Computed values

Calculations on Cu$_2$AgS$_2$O$_{10}$ [C2/m, monoclinic] (-3% strain applied along the [010] axis) with PET-OMat-S (machine-learned potential) yield a volume per atom of 13.3 Å³/atom. Calculations on CoK$_5$SeO$_2$ [P4/mmm, tetragonal] with DFT (PBEsol) yield a volume per atom of 26.8 Å³/atom. Calculations on Sn$_3$Nb$_2$SSe$_9$ [P3m1, trigonal] (biaxially strained by +1.5% in the (0001) plane) with r²SCAN+rVV10 yield a volume per atom of 24.8 Å³/atom. Calculations on VCaNO$_2$ [I4/mcm, tetragonal] with DFT (PBEsol) yield a volume per atom of 10.5 Å³/atom. With PET-OMat-S (machine-learned potential), we obtain for ZnAuRhTa [I-4m2, tetragonal] a volume per atom of 15.7 Å³/atom. With r2SCAN meta-GGA, we obtain for AuCs$_5$AsP [R-3m, rhombohedral] (R-3m chemical order, 100% hetero-pairs) a volume per atom of 39.3 Å³/atom. With DFT (PBEsol), we obtain for InPd$_2$Pt$_3$ [Fddd, orthorhombic] (biaxially strained by -2% in the (001) plane) a volume per atom of 15.2 Å³/atom. Calculations on OsKOBr$_4$ [C2/m, monoclinic] (-2.4% strain applied along the [001] axis) with rev-vdW-DF2 yield a volume per atom of 24.8 Å³/atom. With DFT (PBEsol), we obtain for sodium peroxide [P6$_3$/mmc, hexagonal] a volume per atom of 12.4 Å³/atom. In experiments on NaO (P-62m), the volume is 12.40 Å³/atom (diffraction). With OFR2, we obtain for ScMnFe2C [P4/mmm] a volume per atom of 11.4 Å³/atom. With SevenNet-0 (machine-learned potential), we obtain for RhAlCu2 [Pmm2] (-2% biaxial strain in the (001) plane) a volume per atom of 13.2 Å³/atom. With HSE06+D3, we obtain for HfSe3 [P21/m] (+0.75% uniaxial strain along [010]) a volume per atom of 23.8 Å³/atom. Calculations on zinc telluride [P6$_4$22, hexagonal] (at p = 8 GPa) with SevenNet-l3i5 (machine-learned potential) yield a volume per atom of 23.6 Å³/atom. In the lab, ZnTe (F-43m) at ambient pressure shows a volume of 28.08 Å³/atom (diffraction). With HSE06 hybrid DFT, we obtain for Pb$_2$CuAgBa [P4/nmm, tetragonal] a volume per atom of 27.1 Å³/atom. With DFT (PBEsol), we obtain for NaBiS2 [Pm] a volume per atom of 23.4 Å³/atom. With PET-OMAD-S (machine-learned potential), we obtain for GaInN$_2$ [P3m1, trigonal] a volume per atom of 13.4 Å³/atom.